First-principles data

We ran DFT-PBE on fcc Co and found that its bulk modulus is 206 GPa. Experiment gives Co (Fm-3m) a bulk modulus of 182 GPa (300 K).

We ran PET-OMAD-S (machine-learned potential) on K2PtCl4 in P4/mmm, tetragonal (remark: without LO-TO splitting) and found that its maximum zone-center phonon frequency (no LO-TO splitting) is 334 cm⁻¹. Measurements on it find a highest zone-centre phonon of 333 cm⁻¹ (vibrational spectroscopy).

We ran HSE06@PBE on CaF2 in Pnma and found that its calculated minimum direct energy gap is 9.614 eV. In experiments on CaF2 (fluorite, Fm-3m), the smallest direct gap is 11.7 eV (single crystal, Γ15-Γ1 interband transition, above exciton peak, reflection spectra).

We ran DFT (LDA) on YSc3InN5 in R3m and found that its formation enthalpy is -1.84 eV/atom.